When TaMoSe4 (P2/m) (at 1.5 GPa) is calculated with rev-vdW-DF2, the volume is 20.4 Å³ per atom. When ordered Mg0.5Zn0.5O (#25) is calculated with PBEsol+U, the volume is 11.9 Å³ per atom. When ZrPtS4 (P2/m) (+0.75% biaxial strain in the (100) plane) is calculated with PET-OMAD-S+D3(BJ) (machine-learned potential), the volume is 18.5 Å³ per atom. We ran PBE+U on Ba1 O6 Sr2 V2 (#12) and found that its volume is 15.2 Å³ per atom. When S4 Sn1 V1 (#156) (-1.5% (0001) biaxial strain) is calculated with PET-OMat-S+D3(BJ) (machine-learned potential), the volume is 19.5 Å³ per atom. We ran PET-MAD-S 1.6 (machine-learned potential) on TiSe (P63/mmc) and found that its volume is 17.3 Å³ per atom. When it is measured, the volume is 17.06 Å³/atom (diffraction). We ran DFT-PBEsol on Pb7 Se6 Te1 (#12) and found that its volume is 29.1 Å³ per atom. When Mg1 O4 Sn1 Zn2 (#111) (+1.6% [001] uniaxial strain) is calculated with DFT-PBEsol, the volume is 13.5 Å³ per atom. When fluorite-type NiSi2 (+1.5% [001] uniaxial strain) is calculated with DFT-r2SCAN, the volume is 13.0 Å³ per atom. Measurements on unstrained NiSi2 (Fm-3m) find a volume of 13.17 Å³/atom (diffraction). When CuSn2 (Amm2) (at 1.5 GPa) is calculated with CHGNet 0.3.0 (machine-learned potential), the volume is 22.4 Å³ per atom. We ran SevenNet-0 (machine-learned potential) on Al1 Bi2 O6 Sc1 (#187) and found that its volume is 14.1 Å³ per atom. When zinc-blende TiC (#216) is calculated with GFN1-xTB (tight binding), the volume is 12.0 Å³ per atom. When TiC (Fm-3m) is measured, the volume is 10.13 Å³/atom (diffraction). We ran GFN1-xTB (tight binding) on Ge2 Si1 (#139) and found that its volume is 21.1 Å³ per atom. When C4 Mo3 Si2 Ti3 (#156) (-0.8% (0001) biaxial strain) is calculated with DFT-PBEsol, the volume is 11.6 Å³ per atom. When GeSiCSn (Pmm2) (at 4.5 GPa) is calculated with DFT-PBEsol, the volume is 17.1 Å³ per atom. When ordered CuSe0.25Te0.75 (#99) is calculated with PBE+D3(BJ), the volume is 20.3 Å³ per atom.